{"compound": "NiAgAl2", "space_group": "Fm-3m", "method": "DFT-HSE06", "calculated band gap [eV]": 0.0}
{"compound": "Hf3Zr4N7", "space_group": "R3", "method": "DFT-HSE06", "density of states within about 0.4 eV of the Fermi level [states/eV per atom]": 0.285}
{"compound": "Ti4N2AsSb", "space_group": "P-6m2", "system": "Se substituting for N, 1 in 8", "method": "DFT-r2SCAN", "substitution energy [eV]": 2.9}
{"compound": "FeCu2Al4", "space_group": "R-3m", "system": "(0001) slab, t_film = 19.7 Å", "method": "SevenNet-0 (machine-learned potential)", "surface energy [J/m²]": 1.0}
{"compound": "Sc5Ag4Al", "space_group": "P4/mmm", "method": "DFT-r2SCAN", "lattice constant a [Å]": 3.408, "lattice constant c [Å]": 17.08, "density [g/cm³]": 5.718, "mean distance to the nearest neighbour [Å]": 2.941, "shortest distance between two atoms [Å]": 2.925}
{"compound": "NbTi3O8", "space_group": "Pmm2", "system": "neutral niobium-on-titanium antisite (Nb_Ti) (site 3 of 3), 24-atom supercell", "method": "r2SCAN+SOC", "density of states within about 0.4 eV of the Fermi level [states/eV per atom]": 0.510}
{"compound": "Al3B5N5P3", "space_group": "Cm", "system": "free-standing 2D crystal, number of layers: 1", "method": "optB88-vdW", "mean electron mass [electron masses]": 0.66}
{"compound": "Ti7CN6", "space_group": "C2/m", "method": "DFT-PBEsol", "density of states within about 0.4 eV of the Fermi level [states/eV per atom]": 0.386}
{"compound": "RbLi2F3", "space_group": "Immm", "system": "(100) slab, t_film = 5.8 Å", "method": "DFT-HSE06", "surface energy [J/m²]": 0.4}
{"compound": "MnFe2Co3", "space_group": "Cmmm", "system": "(010) slab, t_film = 8.0 Å", "method": "DFT (LDA)", "density of states within about 0.2 eV of the Fermi level [states/eV per atom]": 1.280, "spin polarisation near the Fermi level [%]": -27.25, "largest spin moment on one atom [μB]": 3.159}
{"compound": "Co2Ge", "space_group": "P4/nmm", "method": "DFT-PBEsol", "net moment [μB per atom]": 0.6}
{"compound": "CdHg4Se3STe", "space_group": "C2221", "method": "DFT-r2SCAN", "mean distance from S to its 4 nearest neighbours [Å]": 2.589}
{"compound": "Rh2Co12NiPt", "space_group": "I4/mmm", "method": "DFT-r2SCAN", "net moment [μB per atom]": 1.6}
{"compound": "PtAu2", "space_group": "P-3m1", "system": "(11-20) slab, t_film = 5.7 Å", "method": "GAM", "density of states within about 0.2 eV of the Fermi level [states/eV per atom]": 0.541}
{"compound": "Y3Au2Zn3", "space_group": "Cmcm", "method": "PET-OMAD-S (machine-learned potential)", "shear modulus (Hill average) [GPa]": 23.25, "Young's modulus (Hill average) [GPa]": 63.49, "Poisson's ratio (Hill average)": 0.365, "longitudinal speed of sound in a polycrystal [km/s]": 3.571, "transverse speed of sound in a polycrystal [km/s]": 1.644, "elastic Debye temperature [K]": 200.9}
{"compound": "AlB2NSb2", "space_group": "Cm", "method": "DFT-PBEsol", "remark": "doubtful: the average over energy may be far from the value at the Fermi level itself, and can even change the other way", "density of states within about 0.4 eV of the Fermi level [states/eV per atom]": 0.111}
{"compound": "CaMg4Pd2", "space_group": "P42/mnm", "method": "DFT-r2SCAN", "density of states within about 0.4 eV of the Fermi level [states/eV per atom]": 0.401}
{"compound": "La8SnBi4Te3", "space_group": "R-3m", "system": "Mo substituting for Bi (site 1 of 2), 1 in 8", "method": "DFT (LDA)", "remark": "doubtful: it includes the strain energy of another functional's geometry", "substitution energy [eV]": 6.3}
{"compound": "NaLuRhSb", "space_group": "Imm2", "method": "DFT-r2SCAN", "shear modulus (Hill average) [GPa]": 46.18, "Young's modulus (Hill average) [GPa]": 119.5, "Poisson's ratio (Hill average)": 0.294, "longitudinal speed of sound in a polycrystal [km/s]": 4.132, "transverse speed of sound in a polycrystal [km/s]": 2.232, "elastic Debye temperature [K]": 278.3}
{"compound": "BaSrSe2O8", "space_group": "R-3", "system": "oxygen-site nitrogen (N_O) (3-fold site), substituted fraction x = 1/32", "method": "DFT-PBEsol", "net spin moment of the cell [μB]": 1, "largest spin moment on one atom [μB]": 0.596}
{"compound": "RuNi2Cu2", "space_group": "R-3m", "system": "(11-20) slab, t_film = 5.1 Å", "method": "WC", "density of states within about 0.2 eV of the Fermi level [states/eV per atom]": 1.382}
{"compound": "Ca2CoNi3As4", "space_group": "P-4m2", "method": "PBEsol+DMFT", "largest lasting moment of a d shell in the paramagnet [μB]": 0.574, "largest instantaneous moment of a d shell [μB]": 1.489}
{"compound": "PrVO3", "space_group": "Pm-3m", "method": "DFT-PBEsol", "volume [Å³ per atom]": 11, "observed": "volume = 11.77 Å³/atom (diffraction)"}
{"compound": "tetragonal PtS", "method": "ωB97X", "calculated widest gap near the Fermi level [eV]": 6.181, "calculated gap between filled and empty levels [eV]": 6.181, "observed": "band gap = 0.64 eV (thermal gap)"}
{"compound": "CuGe2P3", "space_group": "Imm2", "system": "(100) slab, t_film = 7.6 Å", "method": "r2SCAN+rVV10", "surface energy [J/m²]": 1.0}
{"compound": "Nb2IrS6", "space_group": "C2/m", "method": "vdW-DF", "remark": "doubtful: it includes the strain energy of another functional's geometry", "energy of formation [eV per atom]": -0.9}
{"compound": "Y3RhGa3Si2", "space_group": "P31m", "system": "neutral gallium-on-yttrium antisite (Ga_Y), 27-atom supercell", "method": "DFT-r2SCAN", "mean outward shift of the defect site's first shell of neighbours [Å]": -0.034, "largest shift of a host atom [Å]": 0.197}
{"compound": "Co2Pt2NiAl", "system": "(110)-oriented slab, ≈8-Å-thick layer", "method": "DFT-r2SCAN", "density of states within about 0.2 eV of the Fermi level [states/eV per atom]": 0.723, "spin polarisation near the Fermi level [%]": -38.99, "largest spin moment on one atom [μB]": 2.281}
{"compound": "GeSi7", "space_group": "Pmn21", "system": "germanium-site phosphorus (P_Ge), substituted fraction x = 1/4", "method": "MS-B86bl", "remark": "doubtful", "substitution energy [eV]": 0.3}
{"compound": "L21 MnCo2Sn", "system": "tin-site cadmium (Cd_Sn), Cd doping level: 25%", "method": "TASK", "density of states within about 0.4 eV of the Fermi level [states/eV per atom]": 0.694, "spin polarisation near the Fermi level [%]": -41.97, "net spin moment of the cell [μB]": 22.81, "largest spin moment on one atom [μB]": 3.660}
{"compound": "Ti5NbIr6", "space_group": "Immm", "system": "(001) slab, t_film = 12.2 Å", "method": "DFT-r2SCAN", "density of states within about 0.2 eV of the Fermi level [states/eV per atom]": 0.849}
{"compound": "CaSc2Cu9", "space_group": "C2/m", "system": "neutral missing scandium atom (V_Sc), 36-atom supercell", "method": "DFT (LDA)", "remark": "doubtful: the k-mesh, or the interpolation on it, may be too coarse", "density of states within about 0.4 eV of the Fermi level [states/eV per atom]": 0.583}